PBEsol run on ScPdCoGa intermetallic (space group F-43m) (remark: not the ground state) finished: lowest ω_opt(Γ) (< 0 if imaginary) = 149.0 1/cm
PBEsol run on cesium rubidium bismuth fluoride CsRb2BiF6 (space group R3), biaxially strained by +1% in the (0001) plane finished: average volume per atom = 23.5 Å³ per atom
r2SCAN run on K2NiF4-type Ba2O4Zr, biaxially strained by -1.5% in the (001) plane finished: unit-cell edge length a = 4.133 Å, lattice constant c = 13.62 Å, crystal density = 6.136 g/cm^3, mean nearest-neighbour distance = 2.255 Å, distance from zirconium to the closest atom in its first coordination shell = 2.066 Å, longest Zr–neighbour distance in the first coordination sphere = 2.135 Å; vs experimental value: unstrained Ba2O4Zr (I4/mmm): a = 4.205, c = 13.587 Å (diffraction)
EAM (force field) run on TiMo2 intermetallic (space group Cmcm) finished: Hill-averaged shear modulus GH = 95.41 GPa, polycrystalline Young's modulus (Hill) = 246.7 GPa, Voigt-Reuss-Hill Poisson ratio ν_VRH = 0.293, polycrystalline longitudinal sound velocity = 6.286 km/s, transverse wave speed cT in a polycrystalline solid = 3.404 km/s, Debye temperature ΘD from the average sound velocity = 447.7 K
PET-OMAD-S (machine-learned potential) run on CaMgTe2 (space group R-3m) finished: average volume per atom = 28.3 Å³ per atom
DD-r²SCANH run on CdMg3O4 (space group Cmmm) finished: calculated band gap = 5.24 eV
r2SCAN run on ScTiSnN (space group P-6m2) finished: room-temperature resistivity = 27.7 uOhm cm
MACE-MPA-0 (machine-learned potential) run on SrMg2Sn2 (space group I4/mmm), -1.2% uniaxial strain along [110] finished: lowest ω_opt(Γ) (< 0 if imaginary) = 49.29 1/cm
PBEsol run on Co2Sn3 intermetallic (space group P-3m1) finished: D(E) averaged from about 0.2 eV below to about 0.2 eV above EF = 0.514 states/eV per atom, Hill-averaged shear modulus GH = 43.01 GPa, polycrystalline Young's modulus (Hill) = 115.4 GPa, C11 = 163.9 GPa, C12 = 94.86 GPa, C13 = 94.32 GPa
rev-vdW-DF2 run on CdI2-type Se2Sn, -1% axial strain in the [0001] direction finished: average volume per atom = 26.1 Å³ per atom; vs experimental value: unstrained Se2Sn (P-3m1): volume 25.74 Å³/atom (diffraction)
r2SCAN run on GdOSe2Te (space group P4/nmm) finished: lowest ω_opt(Γ) (< 0 if imaginary) = 37.50 1/cm
HSE06 run on Cs2VI3F (space group Immm) finished: calculated band gap = 2.90 eV
PBEsol run on HfAl2 intermetallic (space group P6/mmm) finished: average volume per atom = 17.3 Å³ per atom
PBEsol run on sodium silver telluride NaAgTe (space group P63/mmc) (remark: doubtful: the gap is so narrow that the bands may be inverted) finished: mh* (harmonic average over directions) = 0.065 m₀
PBEsol run on CsFeF6 (space group R-3m), on the lattice of CsOsF6 (remark: without LO-TO splitting) finished: highest Γ-point phonon frequency = 664 1/cm
TM run on scandium indium sulfide ScInS2 (space group P63/mmc) finished: average volume per atom = 21.9 Å³ per atom
HSE06 run on barium calcium telluride Ba4CaTe5 (space group I4/mmm), biaxially strained by +1.6% in the (110) plane finished: unit-cell edge length a = 4.943 Å, lattice constant c = 35.07 Å, crystal density = 4.758 g/cm^3, mean nearest-neighbour distance = 3.396 Å, distance from tellurium to the closest atom in its first coordination shell = 3.306 Å, longest Te–neighbour distance in the first coordination sphere = 3.647 Å
PBEsol run on Pb3SSe2SnTe (space group Pmm2) finished: Γ-point frequency of the computational cell's topmost phonon branch = 175.7 1/cm
PBEsol run on rock salt OZn (space group Fm-3m), +1.5% axial strain in the [001] direction finished: average volume per atom = 9.7 Å³ per atom; vs experimental value: unstrained OZn (P63mc): volume 11.90 Å³/atom (293 K, diffraction)
r2SCAN run on magnesium zinc selenide MgZn2Se3 (space group P3m1) finished: unit-cell edge length a = 4.067 Å, lattice constant c = 10.00 Å, crystal density = 4.543 g/cm^3, mean nearest-neighbour distance = 2.470 Å
MS1 run on inverse perovskite AlNSc3 finished: D(E) averaged from about 0.4 eV below to about 0.4 eV above EF = 0.449 states/eV per atom
PET-OMAD-S (machine-learned potential) run on calcium lanthanum nitride CaLaN4 (space group C2) finished: B0 = 69 GPa
r2SCAN run on Ti2C (space group P42/mnm) finished: crystal density = 4.537 g/cm^3, mean nearest-neighbour distance = 2.118 Å, unit-cell edge length a = 5.016 Å, lattice constant c = 3.135 Å, average nearest-neighbor distance at the 3-coordinate Ti site = 2.120 Å
PET-OMat-S (machine-learned potential) run on TeO2 (space group Fdd2) (remark: doubtful: it relaxed to a cell whose proportions differ from the given one's by over 8%) finished: average volume per atom = 16.7 Å³ per atom; vs experimental value: TeO2 (P41212): volume 14.66 Å³/atom (diffraction)
HSE06 run on TaCoRh intermetallic (space group C2/m), biaxially strained by -1.5% in the (001) plane finished: calculated band gap = 0.00 eV
HSE06 run on Zn3Ag intermetallic (space group Cmmm) finished: average volume per atom = 15.5 Å³ per atom
PET-OMat-S (machine-learned potential) run on Mg5S2SeTe2 (space group R3m) finished: average volume per atom = 28.1 Å³ per atom
SevenNet-l3i5 (machine-learned potential) run on B5N4P (space group I-4m2) (remark: doubtful: it relaxed to a cell whose proportions differ from the given one's by over 8%) finished: C44 = 217.9 GPa, Voigt-Reuss-Hill Poisson ratio ν_VRH = 0.264, calculated Vickers hardness (empirical relation) = 30.56 GPa, polycrystalline longitudinal sound velocity = 13.49 km/s, transverse wave speed cT in a polycrystalline solid = 7.645 km/s, Debye temperature ΘD from the average sound velocity = 1338 K
HSEsol run on copper cadmium arsenide CuCdAs (space group P63mc) finished: calculated band gap = 0.00 eV
HSE06 run on AgCl6GeK (space group F-43m) finished: lowest ω_opt(Γ) (< 0 if imaginary) = -83.49 1/cm
rVV10 run on C2H2O4 (space group P21/c), at 4 GPa finished: lowest ω_opt(Γ) (< 0 if imaginary) = 96.08 1/cm
PBEsol run on reidite-type HfO4Si finished: lowest ω_opt(Γ) (< 0 if imaginary) = 151.4 1/cm, mean electronic dielectric constant ε∞ = 4.333, isotropically averaged refractive index n(λ → ∞) = 2.082, birefringence (ne − no) = -0.017; vs experimental value: HfO4Si (phase not stated): electronic permittivity 3.8